{"compound": "Co2 Cu3 Ni1 Sn6", "space_group": "R-3", "system": "under 8 GPa", "method": "r²SCAN", "remark": "without LO-TO splitting", "highest phonon wavenumber at q = 0 (without LO–TO splitting) [1/cm]": 282}
{"compound": "cubic CsCdCl3", "space_group": "Pm-3m", "system": "+4.5% (001) biaxial strain", "method": "GGA-PBEsol", "strain energy [meV atom⁻¹]": 20.65, "mean biaxial stress (tension positive) [GPa]": 2.486}
{"compound": "Bi1 O1 Se1", "space_group": "I4/mmm", "method": "HSE06", "calculated bandgap [eV]": 1.1}
{"compound": "Cd2Si2AsP3", "space_group": "C2", "method": "HSE06", "calculated lowest direct band-gap energy E_dir [eV]": 1.919}
{"compound": "chalcopyrite ZnSnAs2", "space_group": "I-42d", "system": "-1.6% uniaxial strain along [001]", "method": "TASK", "calculated bandgap [eV]": 0.8, "experiment": "unstrained ZnSnAs2 (chalcopyrite, I-42d): band gap 0.73 eV (300 K)"}
{"compound": "C1 La2 Se1", "space_group": "P63/mmc", "method": "mBEEF", "ΔEf [eV atom⁻¹]": -1.2}
{"compound": "TiZrSnS6", "space_group": "Cm", "system": "-0.8% biaxial strain in the (001) plane", "method": "DD-RSH-CAM", "calculated lowest direct band-gap energy E_dir [eV]": 1.709}
{"compound": "Al1 Ga1 Ni2", "space_group": "P4/mmm", "method": "GGA-PBEsol", "average DOS within approximately ±0.2 eV of the Fermi level [states/eV per atom]": 0.426, "avg. Fermi velocity vF [10⁵ m/s]": 6.667}
{"compound": "Cd1 Mg3 O4", "space_group": "Cmmm", "method": "GGA-PBEsol", "conduction-band effective mass [mₑ]": 0.27}
{"compound": "Pd5 Ti3", "space_group": "P4/mmm", "system": "+1.6% (110) biaxial strain", "method": "r²SCAN", "average DOS within approximately ±0.2 eV of the Fermi level [states/eV per atom]": 0.656, "strain energy [meV atom⁻¹]": 7.215, "mean biaxial stress (tension positive) [GPa]": 4.517}
{"compound": "InGa2Al3P6", "space_group": "P-4m2", "system": "at 0.5 GPa", "method": "r²SCAN", "cell length a [Å]": 3.904, "cell parameter along the c axis [Å]": 16.59, "D_calc [g/cm^3]": 3.421, "average nearest-neighbor distance ⟨dNN⟩ [Å]": 2.379, "shortest Ga nearest-neighbour distance [Å]": 2.374, "distance from Ga to its farthest first-shell neighbor [Å]": 2.374}
{"compound": "γ'-MoC", "system": "under 12 GPa", "method": "PET-OMat-S (machine-learned potential)", "remark": "without LO-TO splitting", "highest phonon wavenumber at q = 0 (without LO–TO splitting) [1/cm]": 743}
{"compound": "Pb5 S1 Se3 Te1", "space_group": "I4mm", "system": "uniaxial [001] strain of -1.5%", "method": "GGA-PBEsol", "strain energy [meV atom⁻¹]": 1.781, "uniaxial stress (tension positive) [GPa]": -1.500}
{"compound": "Mo1 Nb5", "space_group": "Cmmm", "method": "r2SCAN+rVV10", "average DOS within approximately ±0.2 eV of the Fermi level [states/eV per atom]": 1.204}
{"compound": "sinoite (Si2N2O)", "system": "[001], [100] shear strain component = +1.12%", "method": "PET-OMat-S (machine-learned potential)", "strain energy [meV atom⁻¹]": 0.269, "shearing stress (τ) [GPa]": 0.646}
{"compound": "Al3 Ga1 P1 Sb3", "space_group": "Pm", "method": "r²SCAN", "bulk modulus B0 [GPa]": 62}
{"compound": "Y6Sb3AsSe2", "space_group": "C2", "method": "r²SCAN", "mean nearest-neighbour (NN) distance of antimony for a coordination number of 6 [Å]": 3.037, "mean nearest-neighbour (NN) distance of arsenic for a coordination number of 6 [Å]": 2.917}
{"compound": "At1 O6 Rb1 Sr2", "space_group": "R-3", "method": "HISS+SOC", "atomic volume [Å^3/atom]": 17}
{"compound": "N2 Nb1 Ta1", "space_group": "Pmm2", "method": "HSE06", "remark": "without LO-TO splitting", "highest phonon wavenumber at q = 0 (without LO–TO splitting) [1/cm]": 609}
{"compound": "γ-H4NBr", "space_group": "P4/nmm", "system": "-0.75% uniaxial strain along [100]", "method": "PBEsol+D3", "atomic volume [Å^3/atom]": 10, "experiment": "unstrained H4NBr (P4/nmm): volume 11.70 Å³/atom (diffraction)"}
{"compound": "Cd1 Pb4 Sn1 Te6", "space_group": "P-3m1", "method": "GGA-PBEsol", "remark": "without LO-TO splitting", "highest phonon wavenumber at q = 0 (without LO–TO splitting) [1/cm]": 130}
{"compound": "Ag1 Au2 Cu2", "space_group": "C2/c", "method": "HSE03", "calculated bandgap [eV]": 0.0}
{"compound": "Br6 K1 Na1 Te1", "space_group": "P312", "method": "GGA-PBEsol", "atomic volume [Å^3/atom]": 36}
{"compound": "Nb2 Ta1 W3", "space_group": "P4/mmm", "method": "MACE-MPA-0 (machine-learned potential)", "atomic volume [Å^3/atom]": 17}